Formula  Space group  System  Theory  Remark  Result  experiment
Hf4BP3  Pm-3m, cubic  -  PBEsol+SOC  -  calculated energy band gap 0.00 eV  -
Pb7SiC4  P3m1, trigonal  -  HSE06  -  electronic density of states near the Fermi level (within about 0.4 eV) 0.256 states/eV per atom  -
CsRbLi2GeO4  P-1, triclinic  -  r2SCAN  -  mass per unit volume 4.342 g/cm^3; nearest-neighbor distance averaged over all atoms 2.062 Å; a 5.655 Å; cell length b 5.812 Å; lattice constant c 8.967 Å; Ge-site bond length averaged over the 4 nearest neighbours 1.778 Å  -
LaInBi2  P6/mmm, hexagonal  -  MACE-MPA-0 (machine-learned potential)  without LO-TO splitting  ω_max(Γ) 177 cm^-1  -
ordered K0.4Na0.6Br  C2/m, monoclinic  -  r2SCAN  doubtful  hole effective mass mh* harmonically averaged over directions 1.382 mₑ  -
HfTa2TiO8  P2/m, monoclinic  at 7.5 GPa  r2SCAN  -  electronic density of states near the Fermi level (within about 0.4 eV) 0.297 states/eV per atom; degree of spin polarisation around EF 64.82 %; largest atomic spin magnetic moment 0.865 μ_B  -
Pb4SbAsBr2  I-4m2  -  r2SCAN  -  a 6.334 Å; lattice constant c 13.12 Å; mass per unit volume 7.478 g/cm^3; nearest-neighbor distance averaged over all atoms 2.993 Å; min. As–1NN distance 2.828 Å; first-shell As bond distance (max.) 3.177 Å  -
MnNi2Ga3  P4/mmm, tetragonal  -  PBEsol  not the ground state  formation energy from the elements -0.32 eV per atom  -
ZrNbRu2Co2  Imm2, orthorhombic  using the TiNbRu2Co2 cell parameters  r2SCAN  -  nearest-neighbor distance averaged over all atoms 2.547 Å; Zr-site bond length averaged over the 16 nearest neighbours 2.895 Å  -
Ti2Mo8AlNi  P-1, triclinic  -  MVS  -  electronic density of states near the Fermi level (within about 0.4 eV) 0.931 states/eV per atom  -
bcc Sr  -  +1.5% biaxial strain parallel to (111)  r2SCAN  -  volume per atom 57.2 Å3/atom  unstrained Sr (Fm-3m): volume 56.32 Å³/atom (diffraction)
Li2Ti7Nb6O30  P3, trigonal  uniaxial [1-100] strain of -3%  PBEsol  doubtful: the cell isn't fully relaxed  calculated lowest direct bandgap 2.543 eV  -
Sc2MnTeO8  Cmmm, orthorhombic  ferromagnetic  TASK  -  total magnetic moment per atom 0.25 μB per atom  -
Ba2Fe2OSe2H2  I4/mmm, tetragonal  -  PBEsol  -  total magnetic moment per atom 0.87 μB per atom  -
Lu6UO12  R-3, rhombohedral  -  HSE06  -  calculated lowest direct bandgap 3.674 eV  -
AgTaO3  Pm-3m, cubic  -  BLYP  -  volume per atom 13.1 Å3/atom  AgTaO3 (R3c): volume 12.10 Å³/atom (diffraction)
Na2Al2As3  P21/c, monoclinic  -1.2% biaxial strain parallel to (010)  HSE06  -  calculated lowest direct bandgap 1.907 eV; strain energy 1.652 meV atom⁻¹; half-trace of the in-plane stress tensor (compression negative) -1.003 GPa  -
Cs2H2Te  C2/c  +2% biaxial strain in the (010) plane, other dimensions held  PBEsol  doubtful  hole effective mass mh* harmonically averaged over directions 1.957 mₑ  -
Pt3PdTe8  R-3m, rhombohedral  -  HSE06+D3(BJ)  -  electronic density of states near the Fermi level (within about 0.4 eV) 0.240 states/eV per atom  -
LaAgAsF  P4/nmm, tetragonal  -  PET-MAD-S 1.6 (machine-learned potential)  -  minimum optical phonon frequency ω_min at the Γ point (imaginary modes negative) 66.37 cm^-1  -
ordered Sc0.2Al0.8N  Immm, orthorhombic  -  HSE06  -  absorption edge at α = 10 μm⁻¹ 4.655 eV; reflectivity at 589 nm 16.05 %; index of refraction n for 589 nm light 2.337; Im(ñ) at 589 nm 0.000; index of refraction n for 193 nm light 2.845; Im(ñ) at 193 nm 0.667  Sc0.2Al0.8N (wurtzite, P63mc): refractive index 2.124 (film, at 1550 nm, in the basal plane, prism coupling)
Mn3AuN  P-4m2, tetragonal  (110) plane strained biaxially by +3%, remaining dimensions unchanged  r2SCAN  -  total magnetic moment per atom 0.00 μB per atom  -
Mo2NiCo  P4/mmm, tetragonal  using the Mo2RhCo cell parameters  r2SCAN+SOC  -  total magnetic moment per atom 0.23 μB per atom  -
Lu2Sc6SbAs7  Imm2  +1% uniaxial strain along [010]  PET-MAD-S 1.6 (machine-learned potential)  -  volume per atom 21.8 Å3/atom  -
Pb4SSe2Te  R3m, rhombohedral  R3m-type order, 10% pairs of dissimilar atoms  PBEsol  -  formation energy from the elements -0.49 eV per atom  -
Li3In2  R-3m, rhombohedral  -1% biaxial strain parallel to (0001)  LAK  -  calculated energy band gap 0.00 eV  -
ordered SnS0.5Se1.5  -  two-dimensional crystal  r2SCAN  -  a 3.796 Å; cell length b 6.568 Å; nearest-neighbor distance averaged over all atoms 2.653 Å; thickness d from the bottommost to the topmost atom 3.182 Å  -
Co2Pt2PdNi  P4mm, tetragonal  -0.75% biaxial strain parallel to (001)  PBEsol  -  a 2.639 Å; lattice constant c 10.97 Å; mass per unit volume 14.64 g/cm^3; nearest-neighbor distance averaged over all atoms 2.602 Å; min. Pd–1NN distance 2.592 Å; first-shell Pd bond distance (max.) 2.639 Å  -
MgAlInPbO6  R3, rhombohedral  -  MVS  doubtful  hole effective mass mh* harmonically averaged over directions 2.062 mₑ  -
Ti4InPbN2  P-6m2, hexagonal  -1.2% biaxial strain parallel to (0001)  r2SCAN  -  electronic density of states near the Fermi level (within about 0.2 eV) 0.695 states/eV per atom; strain energy 4.198 meV atom⁻¹; half-trace of the in-plane stress tensor (compression negative) -2.961 GPa  -
ReCo3  P63/mmc  -  PBEsol  -  elastic tensor component C33 520.9 GPa; elastic tensor component C44 122.4 GPa; largest atomic spin magnetic moment 0.180 μ_B; ν (Hill average) 0.294; polycrystalline longitudinal sound velocity 6.118 km/s; polycrystalline shear wave velocity 3.302 km/s  -
Hf2TaVS8  P3m1, trigonal  -  PBEsol+DMFT  -  largest long-lived d-shell local moment in the paramagnetic state 1.123 μ_B; largest unscreened (instantaneous) d-shell local moment 2.015 μ_B; quasiparticle mass enhancement factor m*/mb 1.952  -